alpha-cristobalite silicon dioxide, -1% biaxial strain in the (110) plane by GGA-PBEsol (remark: without LO-TO splitting) => ω_max(Γ) 1172 1/cm; vs measured: unstrained SiO2 (P41212): highest zone-centre phonon = 1196 cm⁻¹ (powder, infrared spectroscopy)
Hf3Fe2Ni (P4/mmm) by BLYP (remark: without LO-TO splitting) => ω_max(Γ) 208 1/cm
ScSeF (C2/m) by rVV10 (remark: without LO-TO splitting) => ω_max(Γ) 376 1/cm
ScTi3Ag4 (I4mm) by r²SCAN (remark: without LO-TO splitting) => ω_max(Γ) 278 1/cm
antiperovskite tetramanganese nitride, +0.5% uniaxial strain along [001] by GGA-PBEsol (remark: doubtful; without LO-TO splitting) => ω_max(Γ) 656 1/cm
Mg2Rh (C2/c) by PET-OMAD-S (machine-learned potential) (remark: without LO-TO splitting) => ω_max(Γ) 381 1/cm
Se (C2/m) by rVV10 (remark: without LO-TO splitting) => ω_max(Γ) 240 1/cm; vs measured: Se (trigonal selenium, P3121): highest zone-centre phonon = 237 cm⁻¹ (single crystal, A1, Raman)
Mg2Ga2S5 (P-3m1) by r²SCAN+D3(BJ) (remark: without LO-TO splitting) => ω_max(Γ) 476 1/cm
Na2AgRhCl6 (R3) by PET-OMat-S+D3(BJ) (machine-learned potential) (remark: doubtful: it relaxed to a cell whose proportions differ from the given one's by over 8%; without LO-TO splitting) => ω_max(Γ) 312 1/cm
NbMoVCrC2 (P4mm) by r²SCAN (remark: without LO-TO splitting) => ω_max(Γ) 696 1/cm
lithium gallium sulfide (LiGaS2) (I-42d) by r²SCAN (remark: without LO-TO splitting) => ω_max(Γ) 380 1/cm
Sr2CaGaN3 (P4/mmm), +5.4% shear strain between [110] and [001] by SOGGA (remark: without LO-TO splitting) => ω_max(Γ) 806 1/cm